DFT results

Q: What does r²SCAN give for BiNa6Sb in #187 (remark: doubtful: it includes the strain energy of another functional's geometry)?
A: The E_form is -0.54 eV/atom.

Task: estimate the r²SCAN result for omega-zirconium.
Answer: lowest zone-center optical phonon frequency (negative if imaginary) 89.58 1/cm

Task: estimate the AM05 result for PbSSeZn in #123.
Answer: mean density of states in a window of roughly ±0.2 eV centred on EF 0.217 states/eV per atom and mean magnitude of the group velocity on the Fermi surface 7.178 10⁵ m/s

In experiments on unstrained FePt (P4/mmm), the net moment is 1.7 μB/atom.
Task: estimate the r²SCAN result for L10 iron platinum (+0.5% (001) biaxial strain).
Answer: net spin moment 1.79 μ_B/atom